Simulation summary

rhombohedral Cr3Sn2V3 (R-3, #148), 2/2 SL
functional: hybrid DFT (HSE06)
DOS near EF (about ±0.4 eV): 0.444 states/eV per atom

tetragonal CaNa2Sb2Sr (P-4m2, #115), 3/3 SL
functional: DFT (PBEsol)
remark: doubtful
average electron effective mass: 0.61 m_0

rhombohedral KNbO3 (R3m, #160)
functional: hybrid DFT (HSE06)
average volume per atom: 13.0 Å^3/atom
lab value: KNbO3 (P4mm): volume = 12.98 Å³/atom (diffraction)

tetragonal ORhSr (P42/mmc, #131)
functional: optB88-vdW
remark: doubtful: it includes the strain energy of another functional's geometry
ΔEf: -1.54 eV per atom

MAX-phase CGeV2
functional: DFT (PBEsol)
calculated band gap Eg: 0.00 eV
lab value: band gap = 0 eV (MAX phase, a metal, no gap)

tetragonal CdMgSe2 (I-42d, #122)
functional: DFT (PBEsol)
average electron effective mass: 0.14 m_0

monoclinic As2In2KNa (Cm, #8), 1/1 SL
functional: hybrid DFT (HSE06)
mean nearest-neighbour (NN) distance of sodium for a coordination number of 4: 3.222 angstrom
mean nearest-neighbour (NN) distance of potassium for a coordination number of 4: 3.237 angstrom

LaNiSnN (P4/nmm)
functional: r2SCAN+rVV10
ΔEf: -0.80 eV per atom

orthorhombic Cu2GeSTe2 (Imm2, #44)
functional: hybrid DFT (HSE06)
DOS near EF (about ±0.4 eV): 0.173 states/eV per atom

Ni5CuIn2 (R-3m)
functional: DFT (r2SCAN)
mass density: 9.539 g/cm3
mean nearest-neighbour distance: 2.540 angstrom
lattice parameter a: 4.165 angstrom
unit cell dimension c: 20.39 angstrom
mean nearest-neighbour (NN) distance of indium for a coordination number of 8: 2.550 angstrom

orthorhombic Cu2Ni2RhTi (Imm2, #44), 1/1 SL
functional: DFT (r2SCAN)
mass density: 9.023 g/cm3
mean nearest-neighbour distance: 2.459 angstrom
lattice parameter a: 4.658 angstrom
b-axis lattice constant: 4.717 angstrom
unit cell dimension c: 6.622 angstrom
mean nearest-neighbour (NN) distance of copper for a coordination number of 6: 2.338 angstrom

trigonal AlCu2GaO4 (P-3m1, #164), 1/1 SL
functional: DFT (r2SCAN)
ΔEf: -1.89 eV per atom